CoNi2Al2, (001)-oriented film, slab thickness of about 7 Å, indexed in the ordered cell, Ni atoms nearest the surface replaced with Cu by DFT-r2SCAN -> net magnetization 0.08 Bohr magnetons per atom
InAl3P4 in R3m, cadmium incorporated on the indium sublattice (Cd_In), sublattice concentration 1/4 by TM (remark: doubtful: the moment doesn't fit the electron count, so bands are partly filled on this k-mesh) -> total magnetic moment per cell 0.557 Bohr magnetons, largest atomic spin magnetic moment 0.073 Bohr magnetons
GdAlO3 in Imma, neutral vacancy on the oxygen sublattice (V_O) (5-fold site), 40-atom supercell by HISS -> theoretical largest gap near EF 3.811 eV, theoretical energy gap between occupied and unoccupied states 2.504 eV, total magnetic moment per cell 56 Bohr magnetons, largest atomic spin magnetic moment 6.972 Bohr magnetons [lab value: undoped GdAlO3 (Pnma): optical gap 7.08 eV (host exciton energy)]
BaLa2MnS5 in I4/mcm by DFT-PBEsol (remark: not the ground state) -> theoretical largest gap near EF 0.231 eV, theoretical energy gap between occupied and unoccupied states 0.231 eV
CdHg4Te5 in Imm2, (100) surface, 6.9 Å film by DFT-HSE06 (remark: doubtful: the cells may differ in a second way, such as a distortion that only some of them made, so their differences needn't come from the stated change) -> ionization potential (IP) 5.39 eV
Ag4In2B2PSe7 in P1, middle dopant–dopant configuration by r²SCAN-L -> theoretical largest gap near EF 0.623 eV, theoretical energy gap between occupied and unoccupied states 0.000 eV
Pt2Pd5 in C2/m, (0 0 1) surface plane, 18.2 Å thick by r²SCAN+SOC -> theoretical Eg 0.00 eV
TiSi3C4 in Cm by DFT (LDA) (remark: doubtful: it includes the strain energy of another functional's geometry) -> formation energy per atom -0.12 eV/atom
UReB3 in P63/mmc by DFT-r2SCAN -> D(E) averaged from about 0.4 eV below to about 0.4 eV above EF 0.722 states/eV per atom
Sr2PtSn6 in P-3m1, (0001) surface plane, 12.0 Å thick by DFT-HSE06 (remark: doubtful: it includes the strain energy of another functional's geometry) -> E_surf 0.69 J/m²
Y5S7 in C2/m, neutral vacancy on the yttrium sublattice (V_Y) (site 3 of 3), 36-atom supercell by HSE12 -> D(E) averaged from about 0.4 eV below to about 0.4 eV above EF 0.000 states/eV per atom
Hf7TiC6N2 in Cm, boron incorporated on the nitrogen sublattice (B_N) (site 2 of 2), sublattice concentration 1/4 by DFT-r2SCAN -> D(E) averaged from about 0.4 eV below to about 0.4 eV above EF 0.140 states/eV per atom